First-principles data

## RbK2In3F12 in R-3m
r²SCAN results
volume: 18.5 Å³ per atom

## Pb2CuBr5 in C2/c
r2SCAN+rVV10 results
volume: 36.6 Å³ per atom

## Mg3SeO6 in R-3
r²SCAN results
volume: 10.2 Å³ per atom

## Zr12RhIn3 in P4/mmm
r²SCAN results
volume: 21.8 Å³ per atom

## La2Au3Zn4Ga in P-4m2
r²SCAN results
volume: 20.4 Å³ per atom

## FrTl2In in P21/m
r²SCAN results
volume: 38.5 Å³ per atom

## Cs2ReF7 in C2/c
r²SCAN results
volume: 18.5 Å³ per atom

## Ho5Ir2 in C2/c
r²SCAN results
volume: 25.4 Å³ per atom

## WFe3Ir4 in C2/m
r²SCAN results
volume: 13.7 Å³ per atom

## MgHf2Ga2 in P4/mbm
r²SCAN results
volume: 18.7 Å³ per atom

## TiPdSi in P21/m
r²SCAN results
volume: 14.7 Å³ per atom

## CePt2Sn2 in P4/nmm
r²SCAN results
volume: 22.5 Å³ per atom
experiment: volume 21.79 Å³/atom (diffraction)

## Sc2MgPd4Al in P4/mmm
r²SCAN results
volume: 16.4 Å³ per atom

## Cu4Zr7S16 in R3m
r²SCAN results
volume: 21.1 Å³ per atom

## NaPu3Br8 in R-3m
r2SCAN+rVV10 results
volume: 33.5 Å³ per atom

## ScIrPtSn in F-43m
r²SCAN results
volume: 17.2 Å³ per atom

## Pu2ClF4 in R-3m
r2SCAN+U results
volume: 16.6 Å³ per atom

## HgCrPuO6 in P21/c
r²SCAN results
volume: 14.1 Å³ per atom

## Hf2Ta2Ir in I4/mmm
r²SCAN results
volume: 18.4 Å³ per atom

## TiNb3B4 in Pmm2
r²SCAN results
volume: 11.2 Å³ per atom

## MnZn15 in P-6m2
r²SCAN results
volume: 14.1 Å³ per atom

## MgHfGa in P63/mmc
r²SCAN results
volume: 18.5 Å³ per atom

## Ca2Cu in Pnma
r²SCAN results
volume: 28.2 Å³ per atom

## TiBiSb in Ima2
r²SCAN results
volume: 22.9 Å³ per atom

## Cu2SiS3 in Fdd2
r²SCAN results
volume: 17.4 Å³ per atom

## Cr3Si-type Nb3Al
r²SCAN results
volume: 17.4 Å³ per atom

## Sr2IrIn6 in P-3m1
r²SCAN results
volume: 25.9 Å³ per atom

## Na2BaSrBr6 in R3
r2SCAN+rVV10 results
volume: 33.8 Å³ per atom

## La4PtAgAu2 in R-3m
r²SCAN results
volume: 26.4 Å³ per atom

## PdAg6Au5 in Immm
r²SCAN results
volume: 17.1 Å³ per atom

## C12H8N2O4S in C2/c
r2SCAN+rVV10 results
volume: 10.2 Å³ per atom

## PrSc3S6 in P21/m
r²SCAN results
volume: 21.0 Å³ per atom